Simulation summary

Within DFT-r2SCAN, beta-PtO₂ (Pnnm) (-4.5% uniaxial strain along [001]) is found to have a calculated band gap of 1.0 eV. As measured, PtO2 (P-3m1) has a band gap of 1.3 eV (film, optical).
beta-GaSe (P6₃/mmc) (-1.5% uniaxial strain along [1-100]) was studied in HSE06+D3, where its calculated band gap equals 2.0 eV. In the lab, unstrained GaSe (P63/mmc) shows a band gap of 2.01 eV (295 K, photoluminescence peak).
skippenite (Bi2Se2Te) (R-3m) (at 6 GPa) was studied in HSE06+D3(BJ), where its calculated band gap equals 0.9 eV. Experimentally, Bi2Se2Te (alloy, R-3m) at ambient pressure has a band gap of 0.25 eV (ARPES at 10-80 K).
tetragonal BeZnS₂ (P4̄m2) (+1.5% uniaxial strain along [001]) was studied in DD-r2SCANH, where its calculated band gap equals 4.5 eV.
monoclinic ordered Mg₀.₂₅Cd₀.₇₅Te₀.₅S₀.₂₅Se₀.₂₅ (Pm) was studied in DFT-HSE06, where its calculated band gap equals 1.8 eV.
tetragonal ordered In₀.₇₅Al₀.₂₅P (I4̄2m) (-0.8% biaxial strain in the (100) plane) was studied in vdW-DF3-opt2, where its calculated band gap equals 1.0 eV. In the lab, In0.75Al0.25P (alloy, P63mc) shows a band gap of 2.05 eV (nanostructure, 300 K, cathodoluminescence).
Within rVV10, orthorhombic AuS₂Cl (C222₁) (on the lattice of AuS2Br) is found to have a calculated band gap of 1.0 eV.
Within DFT-PBEsol, orthorhombic K₂CaH₃F (Immm) (+1% biaxial strain in the (001) plane, other dimensions held) is found to have a calculated band gap of 3.1 eV.
trigonal ordered Mg₀.₂₅Hg₀.₅Zn₀.₂₅Te (P3m1) was studied in evGW0@r2SCAN, where its calculated band gap equals 0.9 eV.
Within DFT-PBEsol, Ge5Si3 (Pm) (+2.4% biaxial strain in the (001) plane) is found to have a calculated band gap of 0.0 eV.
orthorhombic ordered InP₀.₆As₀.₄ (Imm2) was studied in DFT-PBEsol (remark: doubtful: the gap is so narrow that the bands may be crossed or inverted), where its calculated band gap equals 0.1 eV. Measurements on InP0.6As0.4 (alloy, F-43m) find a band gap of 0.93 eV (film, 4 K, photoluminescence).
Within PBEsol+DMFT, tetragonal Pt₂Pd₃Cu (P4/mmm) is found to have a calculated band gap of 0.0 eV.
Within GW (G0W0@PBEsol), monoclinic HPbSI (C2/m) is found to have a calculated band gap of 2.6 eV.
Within DFT-HSE06, monoclinic VPtGe (P2₁/m) (+4.5% biaxial strain in the (100) plane, other dimensions held) is found to have a calculated band gap of 0.0 eV.
cubic LiZrIrGe (F4̄3m) was studied in mTASK, where its calculated band gap equals 2.2 eV.
Within DFT-r2SCAN, Sn3PbO6 (R3) is found to have a calculated band gap of 1.9 eV.
orthorhombic Ti₂PtPd (Cmmm) was studied in TM, where its calculated band gap equals 0.0 eV.
trigonal AgAlS₂ (P3m1) (+1% biaxial strain in the (10-10) plane) was studied in SCAN+rVV10, where its calculated band gap equals 2.2 eV. In the lab, unstrained AgAlS2 (chalcopyrite, I-42d) shows a band gap of 3.13 eV.
Within DD-r2SCANH, monoclinic ordered Sr₀.₅Ca₀.₅GeSe₂ (P2/m) (-1.2% biaxial strain in the (001) plane) is found to have a calculated band gap of 2.2 eV.
tetragonal HfScTi₂P₂ (P4mm) was studied in DFT-PBEsol, where its calculated band gap equals 0.0 eV.
Sc2AlGa (Fm-3m) was studied in DFT-HSE06, where its calculated band gap equals 0.0 eV.
Within HISS+SOC, rhombohedral Au (R3̄m) is found to have a calculated band gap of 0.0 eV. Experimentally, Au (phase not stated) has a band gap of 0 eV (a metal, no gap).
Within DFT (LDA), tetragonal Sc₂VPO₈ (I4̄m2) is found to have a calculated band gap of 2.8 eV. Experiment gives ScV0.5P0.5O4 (alloy, I41/amd) a band gap of 3.46 eV (295 K, diffuse reflectance).
Zr2PtNiGe2 (P-4m2) was studied in N12-SX, where its calculated band gap equals 0.6 eV.